Simulation summary

With r²SCAN+rVV10, we obtain for triclinic C5H5N9O6 (space group P-1) an atomic volume of 10 Å^3/atom. When C5H5N9O6 (P-1) is measured, the volume is 10.58 Å³/atom (107 K, diffraction).
With r²SCAN+rVV10, we obtain for monoclinic Ba11Cd6Sb12 (space group C2/m) a ∂E_g/∂p of -17.1 meV/GPa, a calculated bandgap volume deformation potential α_V of 0.59 eV, a calculated direct band gap deformation potential ∂E_g,dir/∂ln V of 0.59 eV and a bulk modulus B of 34.3 GPa.
With r²SCAN+rVV10, we obtain for triclinic C16H16FN3O4 (space group P-1) a zz component of the F electric-field-gradient tensor in its principal axis system of 27.6 ×10²¹ V/m² and an electric field gradient asymmetry η at the fluorine nucleus of 0.16.
With r²SCAN+rVV10, we obtain for LaYPTe (space group R3m) a mean Bader atomic volume of lanthanum of 23.0 Å3, a mean Bader atomic volume of yttrium of 17.2 Å3, a mean Bader atomic volume of phosphorus of 32.0 Å3 and a mean Bader atomic volume of tellurium of 40.8 Å3.